BrCl₂Na₃ [I4/mmm] was studied in SevenNet-0 (machine-learned potential), where its V/N equals 24.6 Å3/atom.

O₄SiZr [Cmmm] was studied in PET-OMat-S (machine-learned potential), where its V/N equals 10.5 Å3/atom. As measured, O4SiZr (I41/amd) has a volume of 10.99 Å³/atom (diffraction).

Within DFT (PBE), In2NAs [P3m1] (-0.75% biaxial strain in the (0001) plane) is found to have a V/N of 22.0 Å3/atom.

CoO [R3m] was studied in MACE-MPA-0 (machine-learned potential) (remark: doubtful), where its V/N equals 12.3 Å3/atom. Measurements on CoO (Fm-3m) find a volume of 9.68 Å³/atom (diffraction).